With vdW-DF2, we obtain for alpha-quartz silica (at 4.5 GPa) a theoretical minimum direct band gap of 6.030 eV. Measurements on SiO2 (P42/mnm) at ambient pressure find an optical gap of 8.75 eV (single crystal, 290 K, optical absorption threshold).
Calculations on GeSi$_{3}$ (P$\bar{4}$m2) with GW (G₀W₀@PBE) yield a theoretical minimum direct band gap of 1.107 eV.
With GGA-PBEsol, we obtain for GeSi$_{5}$ (Imm2) (+2% uniaxial strain along [001]) a theoretical minimum direct band gap of 0.979 eV.
With LAK, we obtain for cesium potassium bromide (CsK$_{2}$Br$_{3}$) (Immm) (at 2 GPa) a theoretical minimum direct band gap of 5.066 eV.
With RS-DDH, we obtain for strontium calcium oxide (Sr$_{3}$CaO$_{4}$) (Pm$\bar{3}$m) (-0.5% uniaxial strain along [001]) a theoretical minimum direct band gap of 5.600 eV.
Calculations on sodium silver lithium antimonide (NaAgLiSb) (P6$_{3}$mc) (+0.5% biaxial strain in the (0001) plane) with r²SCAN (remark: doubtful: the gap is so narrow that the bands may be crossed or inverted) yield a theoretical minimum direct band gap of 0.109 eV.
Calculations on MgGeN2 (R3m) (+1% uniaxial strain along [0001]) with rev-vdW-DF2 (remark: doubtful: the gap is so narrow that the bands may be crossed or inverted) yield a theoretical minimum direct band gap of 0.121 eV. When MgGeN2 (Pna21) is measured, the band gap is 4.28 eV (film, optical transmittance).
With LDA, we obtain for Ca$_{6}$S$_{5}$Se (C2/m) (-3% uniaxial strain along [100]) a theoretical minimum direct band gap of 2.648 eV.
With r2SCANh, we obtain for ZrGeO$_{4}$ (zirconium germanate) (Cmmm) (+1.5% biaxial strain in the (001) plane, other dimensions held) a theoretical minimum direct band gap of 2.786 eV.
With r²SCAN, we obtain for gallium scandium aluminum nitride (Ga$_{2}$Sc$_{2}$AlN$_{5}$) (R3m) a theoretical minimum direct band gap of 1.807 eV.
With HSE06, we obtain for cuprite (cuprous oxide) (+2.25% uniaxial strain along [111], other dimensions held) a theoretical minimum direct band gap of 1.976 eV. Experiment gives unstrained Cu2O (cuprite, Pn-3m) a band gap of 2.06 eV.
With r²SCAN, we obtain for Al5Sb3Se3 (Pmm2) a theoretical minimum direct band gap of 1.159 eV.
With GGA-PBEsol, we obtain for LiTiPdGa (F-43m) a theoretical minimum direct band gap of 1.294 eV.
With HISS+SOC, we obtain for silver lithium iodide (Ag$_{4}$LiI$_{5}$) (R$\bar{3}$m) (on the lattice of Na4LiI5) a theoretical minimum direct band gap of 2.599 eV.
With HSE06, we obtain for Mg$_{3}$Hg$_{3}$Se$_{4}$Te$_{2}$ (P3m1) a theoretical minimum direct band gap of 0.422 eV.
With r²SCAN, we obtain for Mg$_{2}$Zn$_{2}$STe$_{3}$ (Pmm2) (+1% uniaxial strain along [100]) a theoretical minimum direct band gap of 1.721 eV.
Calculations on HgCN$_{2}$ (mercury(II) cyanamide) (R$\bar{3}$m) (on the lattice of CdCN2) with r²SCAN yield a theoretical minimum direct band gap of 1.466 eV.
Calculations on InGa$_{6}$As$_{4}$Sb$_{3}$ (Cm) with HSE06 yield a theoretical minimum direct band gap of 0.407 eV.
With GW (G₀W₀@r2SCAN), we obtain for InMgF3 (Pm-3m) a theoretical minimum direct band gap of 5.374 eV.
Calculations on CaSe2 (C2/c) with vdW-DF3-opt2 yield a theoretical minimum direct band gap of 0.284 eV.
With SCAN+rVV10, we obtain for lanthanum silver cadmium antimonide (LaAgCdSb$_{2}$) (P3m1) a theoretical minimum direct band gap of 0.606 eV.
Calculations on Cd2HgZnSe4 (Cm) (+1.6% biaxial strain in the (001) plane) with GGA-PBEsol (remark: doubtful: the gap is so narrow that the bands may be crossed or inverted) yield a theoretical minimum direct band gap of 0.074 eV.
With DSH, we obtain for barium magnesium oxide (BaMg$_{2}$O$_{3}$) (Immm) a theoretical minimum direct band gap of 6.295 eV.
With DD-r2SCANH, we obtain for chalcopyrite MgSiP2 (I-42d) (-2% uniaxial strain along [110]) a theoretical minimum direct band gap of 2.322 eV. In the lab, unstrained MgSiP2 (chalcopyrite, I-42d) shows a band gap of 2.34 eV (UV-vis-NIR transmittance).